DFT results

KClF$_{2}$ (R$\bar{3}$m, No. 166) by LDA → calculated band-gap energy 3.1 eV
ZnTe (P6$_{3}$mc, No. 186), (10$\bar{1}$0)-oriented surface, 7.4 Å film by HSE06@PBE → calculated band-gap energy 2.3 eV; vs expt.: bulk ZnTe (F-43m): band gap = 2.39 eV (2 K)
Ir$_{2}$BiO$_{6}$ (P$\bar{3}$1m, No. 162), (11$\bar{2}$0)-oriented surface, 10.6 Å film by HISS (remark: not the ground state; doubtful) → calculated band-gap energy 0.8 eV
Ti$_{3}$Ir$_{2}$Pt (P4/mmm, No. 123), (110)-oriented surface, 8.1 Å film by r2SCAN+SOC → calculated band-gap energy 0.0 eV